{"compound": "Nb4Ti", "space_group": "I4/m", "method": "DFT (r2SCAN)", "mean atomic volume [Å³ per atom]": 17.8}
{"compound": "cadmium metastannate (CdSnO3)", "space_group": "R-3c", "system": "-2% biaxial strain in the (0001) plane", "method": "hybrid DFT (HSE06)", "calculated band gap [eV]": 2.66, "experiment": "unstrained CdSnO3 (Pnma): optical gap = 3.0 eV (at an unstated temperature)"}
{"compound": "WTiS2Se2", "space_group": "P-3m1", "method": "SCAN+rVV10", "density of states N(E) averaged over approximately EF ± 0.2 eV [states/eV per atom]": 0.293}
{"compound": "ilmenite zinc tin trioxide", "system": "-1% uniaxial strain along [0001]", "method": "DFT (r2SCAN)", "mean atomic volume [Å³ per atom]": 11.4}
{"compound": "Cu3AlPt2TaTi", "space_group": "Pmm2", "system": "-1% biaxial strain in the (001) plane", "method": "DFT (r2SCAN)", "density of states N(E) averaged over approximately EF ± 0.2 eV [states/eV per atom]": 0.590, "E_strained − E_unstrained [meV atom⁻¹]": 1.383, "direction-averaged in-plane stress σip (positive for tension) [GPa]": -1.397}
{"compound": "Cu4AuCa2As3", "space_group": "P-4m2", "system": "+2.4% biaxial strain in the (001) plane, other dimensions held", "method": "DFT (PBEsol)", "remark": "doubtful", "E_strained − E_unstrained [meV atom⁻¹]": 10.72}
{"compound": "Co4NbTa", "space_group": "P-3m1", "method": "DFT-LDA", "net magnetic moment μ [μB per atom]": 0.20}
{"compound": "CGa4I6O", "space_group": "R3m", "system": "at 1 GPa", "method": "HSE06+D3", "mean atomic volume [Å³ per atom]": 33.2}
{"compound": "C8H8N2O2", "space_group": "C2/c", "system": "at 4.5 GPa", "method": "r2SCAN+D4", "mean atomic volume [Å³ per atom]": 7.5, "experiment": "C8H8N2O2 (C2/c) at ambient pressure: volume = 9.38 Å³/atom (133 K, diffraction)"}
{"compound": "RuCoFeGe", "space_group": "P3m1", "system": "P3m1 order with 33% unlike pairs", "method": "DFT (PBEsol)", "density of states N(E) averaged over approximately EF ± 0.4 eV [states/eV per atom]": 0.850, "spin polarisation near the Fermi level [%]": -29.49, "highest spin moment of any atom [μ_B]": 2.907}
{"compound": "B2SbAs", "space_group": "Cm", "method": "hybrid DFT (HSE06)", "remark": "doubtful", "electron effective mass [m0]": 0.29}
{"compound": "Pt12MnTi3", "space_group": "Im-3m", "system": "on the lattice of MnCr3Pt12", "method": "DFT (r2SCAN)", "C44 [GPa]": 148.8, "highest spin moment of any atom [μ_B]": 4.301, "Poisson's ratio (Voigt–Reuss–Hill average)": 0.310, "longitudinal sound velocity vl (polycrystalline) [km s⁻¹]": 4.890, "vt (polycrystal) [km s⁻¹]": 2.566, "Debye temperature from elastic constants [K]": 347.9}
{"compound": "Ag3Pt5", "space_group": "Amm2", "method": "DFT (r2SCAN)", "d_max from Ag to its first coordination shell [Å]": 2.942}
{"compound": "Mn4FeNi3", "space_group": "Pmmm", "system": "+1% uniaxial strain along [010]", "method": "DFT (PBEsol)", "calculated band gap [eV]": 0.00}
{"compound": "Pd2Se3", "space_group": "Cmcm", "method": "MACE-MPA-0 (machine-learned potential)", "remark": "doubtful: it includes the strain energy of another functional's geometry", "heat of formation [eV atom⁻¹]": -0.26}
{"compound": "SnB2O3F2", "space_group": "P31m", "method": "SevenNet-0 (machine-learned potential)", "C44 [GPa]": 15.19, "Poisson's ratio (Voigt–Reuss–Hill average)": 0.235, "longitudinal sound velocity vl (polycrystalline) [km s⁻¹]": 4.647, "vt (polycrystal) [km s⁻¹]": 2.735, "Debye temperature from elastic constants [K]": 403.2}